rock salt vanadium carbide, (100) facet / r2SCAN / work function φ: 4.28 eV; vs expt.: VC (Fm-3m): work function 3.8 eV
InSb$_{15}$Br$_{48}$ [Cm], (10$\bar{1}$) facet / r²SCAN+rVV10 / surface energy γ: 0.16 J/m2
Ti$_{6}$Ir$_{7}$Ga$_{16}$ [Fm$\bar{3}$m], (331) facet / r2SCAN / surface energy γ: 1.44 J/m2
Rb$_{5}$YO$_{4}$ [Pbca] / r2SCAN / volume per atom: 24.8 Å3/atom
FeZn [P4/mmm] / r2SCAN / theoretical energy band gap: 0.00 eV
BiGaO3 [R3c] / r2SCAN / density: 8.92 g/cc / decomposition energy (negative if stable): 48 meV/atom / cohesive energy E$_{c}$: 4.35 eV atom⁻¹
ZrVCo [Amm2] / r2SCAN / net spin moment: 0.00 μ_B/atom
TiTa$_{3}$C$_{4}$ [Pm$\bar{3}$m], dilute Cd dopant / r2SCAN / E$_{sol}$(Cd_Ti): 4.05 eV / ΔH$_{sol}$(Cd on Ti site) at saturation: 4.05 eV / change in supercell volume on replacing one titanium atom with cadmium: 5.7 Å3
niobium diantimonide (NbSb$_{2}$) [C2/m], (010) facet / r2SCAN (remark: on (010), next to Nb) / energy barrier for dissociating gaseous H$_{2}$ on the surface (r²SCAN): 0.145 eV / r²SCAN barrier height ΔE‡ for dissociating adsorbed H$_{2}$: 0.62 eV / H$_{2}$ dissociation TS energy (r2SCAN): 0.14 eV / dissociative chemisorption energy of H$_{2}$ with fragments on neighbouring sites at the r²SCAN level: 0.05 eV
Sc$_{6}$Ni$_{2}$In [Immm] / r2SCAN / net spin moment: 0.00 μ_B/atom
Y2In [P63/mmc] / r2SCAN / volume per atom: 28.4 Å3/atom; vs expt.: volume 28.26 Å³/atom (diffraction)
CrV$_{2}$O$_{5}$ [Cc], ion: H, by: interstitial, directions: 1 / a search for hops corrected in HSE06 (with a learned potential, which alone relaxed some or all structures) / hydrogen interstitial migration energy along the most favorable pathway (HSE06): 1.333 eV
Sc$_{2}$Ti$_{2}$N$_{3}$ [C2/m], (31$\bar{1}$) facet / r2SCAN / surface energy γ: 1.53 J/m2
full-Heusler Ru$_{2}$VGe / r²SCAN+rVV10 / E$_{f}$: -0.44 eV atom⁻¹
La$_{2}$InSi$_{2}$ [Pbam] / r2SCAN / mean energy for a set of vacant lattice sites: 1.47 eV
L12 NbRu$_{3}$ / r2SCAN / density: 11.33 g/cc / cohesive energy E$_{c}$: 6.48 eV atom⁻¹ / density of states at the Fermi energy: 1.029 per eV per atom
HgGeSe [P2$_{1}$/m] / r²SCAN+rVV10 / volume per atom: 25.5 Å3/atom
thorium selenite (Th(SeO$_{3}$)$_{2}$) [P2$_{1}$/c] / r2SCAN / E$_{f}$: -1.97 eV atom⁻¹
ScNiP [Pnma], Co$_{i}$ / r2SCAN / Δμ$_{tot}$ of the cell upon incorporation of a single Co atom: 0.85 Bohr magnetons
LuCoC$_{2}$ [Amm2], (100) facet / the study of a molecule's splitting in DFT (r²SCAN, on a path from the gas that only a learned potential relaxed) (remark: on (100)) / energy barrier for dissociating gaseous H$_{2}$ on the surface (r²SCAN): 0 eV
lanthanum stannate pyrochlore / r2SCAN / r2SCAN electronic dielectric constant: 4.19
zinc-blende ZnSe [F-43m] / r²SCAN+rVV10 / theoretical minimum direct band gap: 1.88 eV; vs expt.: band gap 2.6 eV (cubic)
Cd$_{3}$ZnTe$_{4}$ [I$\bar{4}$2m] / r²SCAN+rVV10 / E$_{f}$: -0.52 eV atom⁻¹
LiYI$_{4}$ [P2/m] / HSE06 / theoretical energy band gap: 3.10 eV
Nb$_{2}$MoCr [Immm] / r2SCAN / net spin moment: 0.00 μ_B/atom
BaPbSi$_{2}$O$_{6}$ [P2$_{1}$] / r²SCAN+rVV10 / bulk modulus K: 43 GPa
FeIr$_{2}$ [Immm] / r2SCAN / density: 17.97 g/cc / decomposition energy (negative if stable): 97 meV/atom / cohesive energy E$_{c}$: 6.35 eV atom⁻¹ / density of states at the Fermi energy: 0.95 per eV per atom
Zr$_{8}$C$_{5}$ [R$\bar{3}$m], (01$\bar{1}$2) facet / the study of adsorption in HSE06 (starting from r²SCAN's structures) / E$_{ads}$ of CO (HSE06): -4.108 eV
B2 TiRu [Pm$\bar{3}$m] / r2SCAN / E$_{f}$: -0.84 eV atom⁻¹; vs expt.: formation enthalpy -154 kJ/mol (by calorimetry)
CsErFeSe$_{3}$ [Cmcm], (130) facet / r2SCAN / surface energy γ: 0.31 J/m2
ErNi₄In [F4̄3m, #216], B in an interstitial position / r2SCAN (remark: 4f moments left out) / binding energy for single-B insertion: -0.96 eV / V(host + one B atom) − V(host): 15.4 Å3 / Δμ$_{tot}$ of the cell upon incorporation of a single B atom: 0.00 Bohr magnetons
ruthenium tetroxide (RuO$_{4}$) [C2/c] / r²SCAN+rVV10 / bulk modulus K: 17 GPa